| compound | space group | case | expt. | functional | computed direct gap E_g,dir [eV] |
|---|---|---|---|---|---|
| orthorhombic WO3 | Cmcm | ε_[001] = +3.6%, uniaxial | unstrained WO3 (P21/c): smallest direct gap 3.5 eV (direct optical gap, photoelectrochemical) | PBE0@PBE | 3.305 |
| tetragonal CaMgNH | I41md | - | - | r²SCAN0 | 3.788 |
| trigonal AlGaN2 | P3m1 | - | - | DFT (PBEsol) | 2.839 |
| trigonal InGa3Al2N6 | P3m1 | (11-20)-plane biaxial strain: -1% | - | HSE06@PBE | 2.241 |
| SnMgO2 | Imma | +3% biaxial strain in the (001) plane | - | vdW-DF-C09 | 1.379 |
| TlGaSeTe | Fmmm | +2% uniaxial strain along [100], other dimensions held | - | HSE06@PBE | 0.923 |
| alpha-rhombohedral B | - | ε_[1-100] = -0.75%, uniaxial | B (amorphous): smallest direct gap 2.08 eV (298 K, onset of direct absorption, tentative assignment, 0.37 um film, optical absorption) | HSE06@PBE | 2.410 |
| MgGe2ZrO5 | P3m1 | -0.75% biaxial strain in the (0001) plane | - | HSE06@PBE | 2.577 |
| tetragonal SnSi5 | I-4m2 | - | - | PBE0 | 1.542 |
| rhombohedral MgCdSn2O6 | R3 | - | - | revPBE | 1.812 |
| orthorhombic CdZn7O8 | Amm2 | - | - | DFT (PBEsol) | 0.386 |
| monoclinic W2Mo2S5Se3 | Pm | ε_[100] = +1.2%, uniaxial | - | HSE06@PBE | 1.743 |
| monoclinic ZrTiO4 | C2/m | - | ZrTiO4 (alloy, Pbcn): band gap 3.65 eV (diffuse reflectance at room temperature) | DFT (LDA) | 2.844 |
| rhombohedral LiSbS2 | R-3m | ε_[11-20] = +2%, uniaxial | - | PBE0@PBE | 1.981 |
| cubic BaSrZrSnO6 | F-43m | (001)-plane biaxial strain: -2% | - | DFT (PBE) | 4.818 |
| hexagonal K5AgS3 | P-62m | (0001)-plane biaxial strain: +0.5% | - | HSE06@PBE | 2.129 |